Within PBE, LaNi2Zn [Pnma] is found to have an average volume per atom of 17.7 Å3/atom.

Within HSE06, Mg2Al2SbN5 [P21] is found to have a calculated electronic band gap of 3.57 eV.

Within r²SCAN, UGeSe [P4/nmm] is found to have an elastic shear modulus of 52.5 GPa and a Young modulus of 130 GPa.

KLiPbO2 [C2/m] was studied in HSE06+D3, where its magnetic moment per atom equals 0.00 μB/atom.

Within r²SCAN, GdPdAl2 [Cmcm] is found to have an E_form of -0.79 eV/atom.

Within r2SCAN+U+rVV10, VF4 [Cmme] is found to have an average volume per atom of 17.0 Å3/atom. When VF4 (P21/c) is measured, the volume is 12.83 Å³/atom (diffraction).

monoclinic As2Se3 was studied in r2SCAN+rVV10, where its calculated electronic band gap equals 1.50 eV. When As2Se3 (P21/c) is measured, the band gap is 1.8 eV.

ZnAl2S4 [Pc] was studied in DD-RSH-CAM with spin-orbit coupling, where its calculated DD-RSH-CAM minimum direct gap minus fundamental gap equals 0.00 eV.

Within r2SCAN+U, KCeTiO4 [P4/nmm] is found to have a volumetric mass density of 4.91 g/cm3 and a decomposition energy (negative if stable) of -13 meV per atom.

Within r2SCAN+rVV10, K2Y4Cu4Se9 [C2/m] is found to have an average volume per atom of 23.5 Å3/atom.

SrCeGa4 [P6/mmm] was studied in r²SCAN, where its volumetric mass density equals 5.78 g/cm3, its decomposition energy (negative if stable) equals -14 meV per atom, its atomisation energy per atom equals 3.54 eV/atom and its electronic DOS g(EF) equals 0.40 per eV per atom.

Within r2SCAN+rVV10, Zr2TiI6 [P21/m] is found to have a volumetric mass density of 5.68 g/cm3 and an atomisation energy per atom of 3.82 eV/atom.

Within r²SCAN, Ca2MgAu3 [R-3m] is found to have a magnetic moment per atom of 0.00 μB/atom.

TlMnZrF7 [Cmcm] was studied in r2SCAN+U (remark: the magnetic order is undecided), where its maximum local magnetic moment equals 4.30 μB, its volume magnetization μ0M equals 0.38 T and its FM stabilisation energy against the most favourable competing order equals 0.0 meV per magnetic atom.

Within HSE06, Ba5Lu2Hf5O18 [P21] is found to have an average volume per atom of 14.3 Å3/atom.

Cr3O2(BO3)2 [P-1] was studied in PBE, where its magnetic moment per atom equals 0.00 μB/atom.

Within r2SCAN+rVV10, AgPb2AuI6 [Pm] is found to have an E_form of -0.46 eV/atom.

MnTiF8 [C2/m] was studied in r2SCAN+U, where its maximum local magnetic moment equals 2.37 μB, its volume magnetization μ0M equals 0.00 T and its FM stabilisation energy against the most favourable competing order equals -1 meV per magnetic atom.

Within r²SCAN, Ni2CuAl [Fm-3m] is found to have an E_form of -0.36 eV/atom. Experiment gives Ni2CuAl (alloy, Pm-3m) a formation enthalpy of -155.6 kJ/mol (high-temperature direct reaction calorimetry).

NaCaVF5 [Cc] was studied in r2SCAN+U, where its E_form equals -3.42 eV/atom.

Within r2SCAN+D4, AsTeS [P21/c] is found to have an E_form of -0.02 eV/atom.

Within r²SCAN, orthorhombic perovskite CaVO3 (remark: the magnetic order is undecided) is found to have a maximum local magnetic moment of 0.81 μB, a volume magnetization μ0M of 0.22 T, a Fermi-level spin polarization magnitude of 100 % and a FM stabilisation energy against the most favourable competing order of 4 meV per magnetic atom.

Within r²SCAN, LaCoAsO [P4/nmm] is found to have a calculated electronic band gap of 0.00 eV. Measurements on it find a band gap of 0 eV (metallic, no gap).

Within r2SCANh, NaLiS [F-43m] is found to have a calculated minimum direct band gap of 4.33 eV and a volumetric mass density of 1.76 g/cm3.